{"compound": "LuB12", "space_group": "Fm-3m", "method": "r2SCAN-L", "volume per atom [Å^3/atom]": 7.9}
{"compound": "In5PAs4", "space_group": "I4/mmm", "method": "PET-OMat-S (machine-learned potential)", "volume per atom [Å^3/atom]": 23.3}
{"compound": "MgTa2B6", "space_group": "P6/mmm", "method": "DFT (r2SCAN)", "volume per atom [Å^3/atom]": 9.1}
{"compound": "ZnPbHg6Te8", "space_group": "Pm", "method": "PET-OMAD-S (machine-learned potential)", "volume per atom [Å^3/atom]": 34.9}
{"compound": "GeSi5", "space_group": "C222", "method": "Tersoff (force field)", "volume per atom [Å^3/atom]": 20.4}
{"compound": "NiAs-type IrSn", "space_group": "P63/mmc", "system": "at 3 GPa", "method": "r2SCAN+rVV10", "volume per atom [Å^3/atom]": 18.9, "measured": "IrSn (P63/mmc) at ambient pressure: volume = 19.05 Å³/atom (diffraction)"}
{"compound": "Nb4Mo8IrRh3", "space_group": "Cm", "system": "-3% biaxial strain in the (001) plane", "method": "DFT (r2SCAN)", "volume per atom [Å^3/atom]": 15.2}
{"compound": "WCo5Pd2", "space_group": "Fmmm", "method": "DFT (PBEsol)", "volume per atom [Å^3/atom]": 12.0}
{"compound": "In7P5As2", "space_group": "I-4m2", "system": "+3% biaxial strain in the (100) plane", "method": "DFT (r2SCAN)", "volume per atom [Å^3/atom]": 27.6}
{"compound": "MgGeBi2", "space_group": "P4/mmm", "method": "DFT (PBEsol)", "volume per atom [Å^3/atom]": 25.3}
{"compound": "Cs2MoI3Br3", "space_group": "P-3m1", "system": "-2% biaxial strain in the (0001) plane", "method": "DFT (r2SCAN)", "volume per atom [Å^3/atom]": 38.2}
{"compound": "Sc4BiTe3", "space_group": "Pmmm", "method": "DFT (r2SCAN)", "volume per atom [Å^3/atom]": 26.0}
{"compound": "NbRhAu", "space_group": "I4mm", "method": "DFT (PBEsol)", "volume per atom [Å^3/atom]": 16.0}
{"compound": "Hf4CuAg3Ge8", "space_group": "I-42m", "method": "DFT (PBEsol)", "volume per atom [Å^3/atom]": 17.0}
{"compound": "BaHSeI", "space_group": "P63mc", "method": "SevenNet-0 (machine-learned potential)", "volume per atom [Å^3/atom]": 37.2}
{"compound": "CsAuSe2", "space_group": "P4/mbm", "system": "at 1.5 GPa", "method": "hybrid DFT (HSE06)", "volume per atom [Å^3/atom]": 31.2}